## trigonal tellurium (P3_221)
GGA-PBE results
Hill shear modulus: 16.06 GPa
Young's modulus E in the Hill approximation: 38.94 GPa
stiffness matrix element C11: 31.99 GPa
stiffness matrix element C12: 7.72 GPa
stiffness matrix element C13: 20.69 GPa
measured: shear modulus 16 GPa (trigonal), Young's modulus 42 GPa (hexagonal), C11 33 GPa, C12 8.6 GPa (trigonal, adiabatic), C13 25 GPa (trigonal, single crystal)

## Sn5C3Ge2 (Imm2)
PET-OMat-S (machine-learned potential) results
Hill shear modulus: 42.81 GPa
Young's modulus E in the Hill approximation: 108.0 GPa
Voigt-Reuss-Hill Poisson ratio ν_VRH: 0.261
empirical Vickers hardness estimate: 6.464 GPa
polycrystalline longitudinal elastic wave velocity vl: 4.638 km s⁻¹
aggregate shear-wave velocity VS: 2.638 km s⁻¹

## MnFeTi2O6 (R3)
MACE-MPA-0 (machine-learned potential) results
remark: not the ground state
Hill shear modulus: 29.41 GPa
Young's modulus E in the Hill approximation: 82.45 GPa
stiffness matrix element C11: 245.2 GPa
stiffness matrix element C12: 140.6 GPa
stiffness matrix element C13: 93.14 GPa
stiffness matrix element C33: 162.2 GPa

## rhombohedral zinc germanium nitride (ZnGeN2) (R3m)
vdW-DF-cx results
Hill shear modulus: 75.71 GPa
Young's modulus E in the Hill approximation: 195.6 GPa
stiffness matrix element C11: 274.7 GPa
stiffness matrix element C12: 118.9 GPa
stiffness matrix element C13: 81.01 GPa
stiffness matrix element C33: 299.5 GPa

## L12 Pt3Sc (Pm-3m)
MACE-MPA-0 (machine-learned potential) results
Hill shear modulus: 83.45 GPa
Young's modulus E in the Hill approximation: 218.8 GPa
stiffness matrix element C11: 271.4 GPa
stiffness matrix element C12: 153.8 GPa
stiffness matrix element C44: 105.6 GPa
Voigt-Reuss-Hill Poisson ratio ν_VRH: 0.311

## Au2AgSn (P-6m2)
SevenNet-l3i5 (machine-learned potential) results
Hill shear modulus: 7.11 GPa
Young's modulus E in the Hill approximation: 20.63 GPa
stiffness matrix element C11: 72.49 GPa
stiffness matrix element C12: 71.48 GPa
stiffness matrix element C13: 59.43 GPa
stiffness matrix element C33: 124.8 GPa

## monoclinic Cu3MgS3Se (Pm)
PET-MAD-S 1.6 (machine-learned potential) results
Hill shear modulus: 14.32 GPa
Young's modulus E in the Hill approximation: 40.37 GPa

## trigonal AlGa2In3Sb6 (P3m1), P3m1 chemical order, 25% hetero-pairs
MACE-MPA-0 (machine-learned potential) results
Hill shear modulus: 20.71 GPa
Young's modulus E in the Hill approximation: 53.76 GPa
stiffness matrix element C11: 77.32 GPa
stiffness matrix element C12: 29.78 GPa
stiffness matrix element C13: 25.01 GPa
stiffness matrix element C33: 85.43 GPa

## orthorhombic InGaAsBi (Pmm2), in the InGaAsSb lattice
PET-OMAD-S (machine-learned potential) results
Hill shear modulus: 18.36 GPa
Young's modulus E in the Hill approximation: 49.73 GPa
Voigt-Reuss-Hill Poisson ratio ν_VRH: 0.354
polycrystalline longitudinal elastic wave velocity vl: 3.446 km s⁻¹
aggregate shear-wave velocity VS: 1.636 km s⁻¹
Debye temperature derived from elastic moduli: 179.7 K

## orthorhombic MoW2S9 (Cmmm)
PET-OMAD-S (machine-learned potential) results
Hill shear modulus: 35.12 GPa
Young's modulus E in the Hill approximation: 90.93 GPa

## Pd2Ni2GeSi3 (Pm)
SevenNet-0 (machine-learned potential) results
remark: doubtful: it relaxed to a cell whose proportions differ from the given one's by over 8%
Hill shear modulus: 32.57 GPa
Young's modulus E in the Hill approximation: 91.12 GPa
Voigt-Reuss-Hill Poisson ratio ν_VRH: 0.399
polycrystalline longitudinal elastic wave velocity vl: 5.166 km s⁻¹
aggregate shear-wave velocity VS: 2.119 km s⁻¹
Debye temperature derived from elastic moduli: 296.7 K

## rhombohedral Cd7S5Se2 (R3m)
Stillinger-Weber (force field) results
Hill shear modulus: 38.18 GPa
Young's modulus E in the Hill approximation: 94.16 GPa
stiffness matrix element C11: 112.5 GPa
stiffness matrix element C12: 33.81 GPa
stiffness matrix element C13: 30.12 GPa
stiffness matrix element C33: 116.3 GPa

## tetragonal SnZrBa2O6 (P4/mmm)
MACE-MPA-0 (machine-learned potential) results
Hill shear modulus: 82.25 GPa
Young's modulus E in the Hill approximation: 206.5 GPa
Voigt-Reuss-Hill Poisson ratio ν_VRH: 0.255
polycrystalline longitudinal elastic wave velocity vl: 6.250 km s⁻¹
aggregate shear-wave velocity VS: 3.583 km s⁻¹
Debye temperature derived from elastic moduli: 480.0 K

## monoclinic MoW6Ta (P2/m)
PET-OMAD-S (machine-learned potential) results
Hill shear modulus: 106.5 GPa
Young's modulus E in the Hill approximation: 282.9 GPa
Voigt-Reuss-Hill Poisson ratio ν_VRH: 0.329
polycrystalline longitudinal elastic wave velocity vl: 4.805 km s⁻¹
aggregate shear-wave velocity VS: 2.428 km s⁻¹
Debye temperature derived from elastic moduli: 322.6 K

## Hf2Zr3NbN6 (P3m1)
PET-OMat-S (machine-learned potential) results
Hill shear modulus: 140.1 GPa
Young's modulus E in the Hill approximation: 353.5 GPa
stiffness matrix element C11: 457.8 GPa
stiffness matrix element C12: 144.0 GPa
stiffness matrix element C13: 134.0 GPa
stiffness matrix element C33: 482.5 GPa

## rhombohedral AuCs5Sb2 (R-3m)
MACE-MPA-0 (machine-learned potential) results
Hill shear modulus: 5.86 GPa
Young's modulus E in the Hill approximation: 15.53 GPa
stiffness matrix element C11: 26.09 GPa
stiffness matrix element C12: 11.05 GPa
stiffness matrix element C13: 5.80 GPa
stiffness matrix element C33: 35.00 GPa

## trigonal InScN2 (P3m1)
optB88-vdW results
Hill shear modulus: 46.58 GPa
Young's modulus E in the Hill approximation: 125.0 GPa
stiffness matrix element C11: 211.7 GPa
stiffness matrix element C12: 114.1 GPa
stiffness matrix element C13: 96.12 GPa

## zinc-blende mercury selenide (F-43m)
DFT-LDA results
Hill shear modulus: 14.48 GPa
Young's modulus E in the Hill approximation: 40.10 GPa
stiffness matrix element C11: 67.64 GPa
stiffness matrix element C12: 52.93 GPa
stiffness matrix element C44: 22.73 GPa
Voigt-Reuss-Hill Poisson ratio ν_VRH: 0.384
measured: shear modulus 14.8 GPa (isotropic average of measured elastic constants), C11 61 GPa (300 K), C12 51 GPa (single crystal), C44 22.01 GPa (300 K, 10 MHz ultrasonic pulse-echo), Poisson's ratio 0.361 (isotropic average of measured elastic constants)

## tetragonal AlInAs2 (P-4m2), in the InAlP2 lattice
GGA-PBEsol results
Hill shear modulus: 29.23 GPa
Young's modulus E in the Hill approximation: 80.00 GPa
stiffness matrix element C11: 151.2 GPa
stiffness matrix element C12: 66.27 GPa
stiffness matrix element C13: 88.53 GPa

## tetragonal Pb2MnLa (I4/mmm)
PET-OMat-S (machine-learned potential) results
remark: not the ground state
Hill shear modulus: 24.18 GPa
Young's modulus E in the Hill approximation: 61.91 GPa
stiffness matrix element C11: 85.78 GPa
stiffness matrix element C12: 32.24 GPa
stiffness matrix element C13: 35.59 GPa
stiffness matrix element C33: 53.62 GPa

## beta-tin nitride
GGA-PBE results
remark: doubtful
Hill shear modulus: 34.80 GPa
Young's modulus E in the Hill approximation: 94.16 GPa
stiffness matrix element C11: 142.4 GPa
stiffness matrix element C12: 96.00 GPa
stiffness matrix element C13: 62.83 GPa
stiffness matrix element C33: 240.8 GPa
measured: Sn3N4 (γ, spinel, Fd-3m): shear modulus 64 GPa (nanoindentation)

## CoRhAl2 (P4/mmm)
PET-OMat-S (machine-learned potential) results
Hill shear modulus: 97.57 GPa
Young's modulus E in the Hill approximation: 248.0 GPa
stiffness matrix element C11: 270.8 GPa
stiffness matrix element C12: 140.1 GPa
stiffness matrix element C13: 126.9 GPa
stiffness matrix element C33: 293.8 GPa

## monoclinic Sc2YN3 (C2/m)
PET-OMat-S+D3(BJ) (machine-learned potential) results
Hill shear modulus: 142.5 GPa
Young's modulus E in the Hill approximation: 340.5 GPa
Voigt-Reuss-Hill Poisson ratio ν_VRH: 0.195
polycrystalline longitudinal elastic wave velocity vl: 8.692 km s⁻¹
aggregate shear-wave velocity VS: 5.350 km s⁻¹
Debye temperature derived from elastic moduli: 761.8 K

## 4H-SiC (P63mc), started as P63mc
GFN1-xTB (tight binding) results
Hill shear modulus: 135.0 GPa
Young's modulus E in the Hill approximation: 331.8 GPa
structural energy difference relative to the Imm2 form: -290.4 meV atom⁻¹
measured: Young's modulus 440 GPa (mixed 4H and 6H, ceramic, 1 wt% C added, 0.22 wt% O in powder, mainly 6H); SiC (alpha, P63mc): shear modulus 192 GPa (293 K)

## hexagonal In2SrSbP (P6_3mc), in the CaIn2SbP lattice
MACE-MPA-0 (machine-learned potential) results
Hill shear modulus: 20.28 GPa
Young's modulus E in the Hill approximation: 53.74 GPa
stiffness matrix element C11: 75.23 GPa
stiffness matrix element C12: 34.11 GPa
stiffness matrix element C13: 42.53 GPa
stiffness matrix element C33: 72.92 GPa

## tetragonal Cd2TeS (P4/mmm)
PET-OMat-S (machine-learned potential) results
Hill shear modulus: 25.69 GPa
Young's modulus E in the Hill approximation: 66.41 GPa
stiffness matrix element C11: 86.98 GPa
stiffness matrix element C12: 38.17 GPa
stiffness matrix element C13: 31.98 GPa
stiffness matrix element C33: 102.0 GPa

## ilmenite-type magnesium metastannate
rigid-ion Morse (force field) results
Hill shear modulus: 68.89 GPa
Young's modulus E in the Hill approximation: 179.2 GPa
stiffness matrix element C11: 286.4 GPa
stiffness matrix element C12: 115.7 GPa
stiffness matrix element C13: 84.26 GPa
stiffness matrix element C33: 225.7 GPa

## B2 WMo (Pm-3m)
EAM (force field) results
Hill shear modulus: 137.4 GPa
Young's modulus E in the Hill approximation: 356.9 GPa
structural energy difference relative to the Cmme form: 15.90 meV atom⁻¹
Voigt-Reuss-Hill Poisson ratio ν_VRH: 0.299
polycrystalline longitudinal elastic wave velocity vl: 5.723 km s⁻¹
aggregate shear-wave velocity VS: 3.067 km s⁻¹

## orthorhombic AlInAsSb (Pmm2), in the InGaAsSb lattice
GGA-PBEsol results
Hill shear modulus: 27.25 GPa
Young's modulus E in the Hill approximation: 70.23 GPa

## orthorhombic NbHf3Si8 (C222)
PET-OMat-S (machine-learned potential) results
Hill shear modulus: 99.80 GPa
Young's modulus E in the Hill approximation: 242.9 GPa
Voigt-Reuss-Hill Poisson ratio ν_VRH: 0.217
polycrystalline longitudinal elastic wave velocity vl: 6.081 km s⁻¹
aggregate shear-wave velocity VS: 3.657 km s⁻¹
Debye temperature derived from elastic moduli: 479.7 K

## GaAl3O6 (R3)
DFT-LDA results
Hill shear modulus: 144.0 GPa
Young's modulus E in the Hill approximation: 360.9 GPa
stiffness matrix element C11: 463.6 GPa
stiffness matrix element C12: 165.7 GPa
stiffness matrix element C13: 122.6 GPa

## CaLa2SnO6 (P21/c)
MACE-MPA-0 (machine-learned potential) results
Hill shear modulus: 57.61 GPa
Young's modulus E in the Hill approximation: 149.6 GPa